In2O3 (Pbca), -3% biaxial strain in the (001) plane
functional: PET-MAD-S 1.6 (machine-learned potential)
volume: 12.2 Å³/atom
experiment: unstrained In2O3 (R-3c): volume = 12.61 Å³/atom (diffraction)

smithsonite (ZnCO3) (R-3c)
functional: PBEsol
volume: 9.3 Å³/atom
experiment: volume = 9.39 Å³/atom (diffraction)

Re4As6S3 (R3m), uniaxial strain ε = -2% along [11-20]
functional: PBEsol
lattice constant a: 6.962 Å
lattice constant c: 17.21 Å
density: 9.017 g/cm³
mean distance to the nearest neighbour: 2.378 Å
shortest distance from S to its first shell of neighbours: 2.316 Å
longest distance from S to its first shell of neighbours: 2.332 Å

SnAgNaBaSe4 (C2), at p = 2 GPa
functional: PBE
remark: doubtful
mean electronic relative permittivity: 7.094
long-wavelength refractive index (mean over directions): 2.663

Nb2Si3C5 (P3m1)
functional: MACE-MPA-0 (machine-learned potential)
elastic constant C11: 303.1 GPa
elastic constant C12: 134.0 GPa
elastic constant C13: 122.5 GPa
elastic constant C33: 367.3 GPa
elastic constant C44: -40.80 GPa

lanthanum dititanate (Cmc2_1), (010)-plane biaxial strain: -1%
functional: PBEsol
lattice constant a: 3.853 Å
lattice constant b: 25.62 Å
lattice constant c: 5.473 Å
density: 5.968 g/cm³
mean distance to the nearest neighbour: 1.965 Å
shortest distance from La to its first shell of neighbours: 2.382 Å
experiment: unstrained La2Ti2O7 (P21): density = 5.6 g/cm³

SbScSe2Te (R3m)
functional: SevenNet-0+D3(BJ) (machine-learned potential)
remark: doubtful: it relaxed to a cell whose proportions differ from the given one's by over 8%
lowest optical phonon at the zone centre (negative if imaginary): 29.21 cm⁻¹

In4AsSb3 (P3m1)
functional: PBE+D3(BJ)
density of states within about 0.2 eV of the Fermi level: 0.041 states/eV per atom

Co2Ni2Cu intermetallic (R-3m), (0001)-plane biaxial strain: +3%
functional: PBEsol
calculated band gap: 0.00 eV

vacancy-ordered double perovskite cesium tellurium chloride (Fm-3m)
functional: LDA
calculated band gap: 2.46 eV
experiment: optical gap = 3.15 eV (powder, 300 K, UV-vis absorption)

SnGe4Te5 (Cm)
functional: r²SCAN
volume: 29.1 Å³/atom

RuMg (P4/mmm)
functional: PET-OMAD-S (machine-learned potential)
volume: 15.0 Å³/atom

Na2K2OI2 (I4/mmm), +3.6% biaxial strain in (001), no Poisson relaxation
functional: PET-OMAD-S+D3(BJ) (machine-learned potential)
energy relative to the unstrained cell: 9.141 meV/atom
mean in-plane stress, positive in tension: 1.305 GPa

CoIn3 intermetallic (P4_2/mnm), (001)-plane biaxial strain: +0.75%
functional: SCAN
density of states within about 0.4 eV of the Fermi level: 0.398 states/eV per atom

Sr2RuSnO6 (P4/mmm)
functional: PBE
remark: doubtful
net magnetic moment: 0.15 μB/atom

AlInSeTe (P3m1), (0001)-plane biaxial strain: -0.8%
functional: HSE06@PBE
calculated smallest direct gap: 1.019 eV

TiWGe (P-62m), +1% biaxial strain in the (11-20) plane
functional: r²SCAN
volume: 15.8 Å³/atom

L12 CuAu3
functional: optB88-vdW
mean Fermi velocity: 9.071 10⁵ m/s
shear modulus (Hill average): 26.02 GPa
Young's modulus (Hill average): 73.59 GPa
elastic constant C11: 164.9 GPa
elastic constant C12: 131.7 GPa
elastic constant C44: 35.18 GPa

NaZnAs (sodium zinc arsenide) (P4/nmm)
functional: r²SCAN
lowest optical phonon at the zone centre (negative if imaginary): 72.84 cm⁻¹

RhCuAl2 intermetallic (P4/mmm)
functional: PBE
volume: 13.5 Å³/atom

SnPtS4 (C2/m), +3% biaxial strain in the (001) plane
functional: GW (G₀W₀@PBE)
calculated smallest direct gap: 1.922 eV

rock-salt AgCl (Fm-3m), +2.4% biaxial strain in the (111) plane
functional: PBE
calculated band gap: 0.86 eV
experiment: unstrained AgCl (Fm-3m): band gap = 3.2 eV (indirect)

In2AlGaS6 (P1)
functional: PBEsol
volume: 23.8 Å³/atom

Ta3NbO10 (tantalum niobium oxide) (P4mm)
functional: PBEsol
lattice constant a: 5.245 Å
lattice constant c: 9.591 Å
density: 5.007 g/cm³
mean distance to the nearest neighbour: 1.906 Å

AlB2As3 (P-6m2)
functional: r²SCAN+D4
density of states within about 0.4 eV of the Fermi level: 0.254 states/eV per atom

natrite (sodium carbonate), (001)-plane biaxial strain: -1.2%
functional: PBE0@PBE
calculated smallest direct gap: 6.520 eV

cubic SrZrO3 (Pm-3m)
functional: PBE
volume: 14.5 Å³/atom
experiment: SrZrO3 (Pnma): volume = 13.79 Å³/atom (diffraction)

Ru3CoGeSi3 (Pm)
functional: PET-OMat-S (machine-learned potential)
lowest optical phonon at the zone centre (negative if imaginary): 118.9 cm⁻¹

lanthanum scandate (P3m1)
functional: LAK
remark: doubtful: it includes the strain energy of another functional's geometry
formation energy: -3.65 eV/atom

Pb2SSe (P4/mmm)
functional: AM05
energy relative to the Pmm2 structure: 0.00 meV/atom

gallium nitride, sheet
functional: PBE+D3(BJ)
remark: without LO-TO splitting
highest zone-center phonon frequency: 755 cm-1

Cd3Sn2MgO6 (P4mm)
functional: LDA
remark: doubtful: it includes the strain energy of another functional's geometry
formation energy: -1.13 eV/atom